formula & symmetry & system & functional & result & measured \\
\hline
Co7Pd2Ni5 & P3m1 & - & r2SCAN & lattice parameter a 2.536 Å; length of lattice vector c 28.62 Å & - \\
HfV2WN2 & P4mm & - & r2SCAN & lattice parameter a 3.083 Å; length of lattice vector c 7.385 Å & - \\
La12AgAl3 & P4/mmm & - & r2SCAN & lattice parameter a 4.986 Å; length of lattice vector c 19.94 Å & - \\
In2AlP3 & C222_1 & Hg_In (site 1 of 2), 1 out of 8 & r2SCAN & lattice parameter a 5.747 Å; b 17.22 Å; length of lattice vector c 5.766 Å; average of the 4 shortest interatomic distances from the doping site 2.558 Å; relative change in mean atomic volume -0.228 % & - \\
Cs2PbCl2I2 & I4/mmm & - & HSE06 & lattice parameter a 5.722 Å; length of lattice vector c 19.38 Å; density 4.176 g/cm^3; mean nearest-neighbour distance 3.241 Å; average I nearest-neighbor distance 3.219 Å & a = 5.638, c = 18.879 Å \\
WMoS2Te2 & Pmm2 & Sc substituting for Mo (10-fold site), 1 in 4 & r²SCAN+rVV10 & lattice parameter a 3.302 Å; b 13.73 Å; length of lattice vector c 5.896 Å; average of the 2 shortest interatomic distances from the doping site 2.441 Å; relative change in mean atomic volume 1.402 % & - \\
Rh3Al & I4/mmm & Pb substituting for Al, 1 in 8 & r2SCAN & lattice parameter a 3.864 Å; length of lattice vector c 7.470 Å; average of the 12 shortest interatomic distances from the doping site 2.781 Å; relative change in mean atomic volume 2.018 % & - \\
ordered GaTe0.25S0.75 & Cm & - & HSE06+D3 & lattice parameter a 16.82 Å; b 3.733 Å; length of lattice vector c 6.420 Å; density 4.176 g/cm^3; mean nearest-neighbour distance 2.380 Å; β (conventional cell) 97.27 deg & - \\
orthorhombic PdSi & - & As_Si, 1 out of 16 & r2SCAN & lattice parameter a 5.611 Å; b 3.452 Å; length of lattice vector c 6.156 Å; average of the 8 shortest interatomic distances from the doping site 2.644 Å; relative change in mean atomic volume 0.983 % & - \\
In3TiGa5Sb9 & P1 & close dopant pair & HSE06 & lattice parameter a 9.976 Å; b 9.930 Å; length of lattice vector c 12.63 Å; minimum Ti–Ti separation 4.341 Å & - \\
CuZnBi & - & Sn substituting for Bi in a sheet, 1 in 8 & r2SCAN & lattice parameter a 3.245 Å; b 3.818 Å; z_max − z_min of the atomic positions 6.488 Å; average of the 6 shortest interatomic distances from the doping site 2.965 Å; ΔA_atom/A_atom -1.484 % & - \\
YCu2Sb2S2O4 & I4/mmm & - & r²SCAN+D3(BJ) & lattice parameter a 3.741 Å; length of lattice vector c 23.39 Å & - \\
Cd3ZnSe2Te2 & R3m & - & r2SCAN & lattice parameter a 4.407 Å; length of lattice vector c 43.26 Å & - \\
MgMoRh2 & P4/mmm & In substituting for Mg, 1 in 8 & r2SCAN & lattice parameter a 2.861 Å; length of lattice vector c 7.227 Å; average of the 12 shortest interatomic distances from the doping site 2.792 Å; relative change in mean atomic volume 0.789 % & - \\
Mg2Zn2Al & - & (100) film, about 13 Å thick (on the ordered crystal's own axes) & PBEsol & lattice parameter a 4.132 Å; b 6.594 Å; mean nearest-neighbour distance 2.610 Å; z_max − z_min of the atomic positions 11.77 Å & - \\
Ca4Au5Si3 & Cm & - & r2SCAN & lattice parameter a 10.53 Å; b 4.452 Å; length of lattice vector c 10.58 Å & - \\